SrCaRuO4 (I4mm) was studied in GGA-PBE, where its net magnetic moment μ equals 0.0 Bohr magnetons per atom.

Within MACE-MPA-0 (machine-learned potential), Na4Br3Cl (Pm-3m) (-1% biaxial strain in the (001) plane) is found to have a V/N of 26 Å³/atom.

tetragonal SnZrSe4 (I-4, No. 82) (+3% isotropic strain within the (001) plane) was studied in HSE06@PBE, where its calculated energy gap equals 2.0 eV.

tetragonal Fe2Co3Pt3 (P-4m2, No. 115) (-0.8% isotropic strain within the (001) plane) was studied in GGA-PBE, where its lattice parameter along the a axis equals 3.713 Å, its lattice constant c equals 7.560 Å, its ρ equals 13.93 g/cm3, its average nearest-neighbor distance ⟨d_NN⟩ equals 2.602 Å, its minimum distance from Fe to its nearest neighbors equals 2.592 Å and its longest center-to-vertex distance in the Fe coordination polyhedron equals 2.707 Å.

Within CHGNet 0.3.0 (machine-learned potential), In4As3P (P-43m) is found to have a V/N of 29 Å³/atom.

CaFeSi2O6 hedenbergite was studied in PBE+U, where its enthalpy of formation equals -3.0 eV per atom. As measured, it has a formation enthalpy of -2849.2 kJ/mol (hedenbergite, 298 K).

A nanosheet of W3S4Se2 was studied in GGA-PBEsol, where its calculated energy gap equals 1.9 eV.

monoclinic CSn2N4 (Pm, No. 6) was studied in GGA-PBEsol (remark: doubtful: the gap is so narrow that the bands may be inverted), where its hole conductivity effective mass (directional harmonic mean) equals 1.387 m_0.

alpha-Si3N4 was studied in GGA-PBEsol, where its calculated energy gap equals 4.6 eV. When it is measured, the optical gap is 5.6 eV (powder, diffuse reflectance edge).

Within r²SCAN, trigonal GeSi5 (P3m1, No. 156) is found to have a Debye characteristic temperature from elastic data of 580.7 K.

Within r²SCAN, rhombohedral SrSi2 (R-3m, No. 166) (remark: without LO-TO splitting) is found to have an ω_max(Γ) of 403 cm⁻¹.

Within GGA-PBE, SrCo2P2 (I4/mmm) (+1.6% uniaxial strain along [001]) is found to have a net magnetic moment μ of 0.1 Bohr magnetons per atom.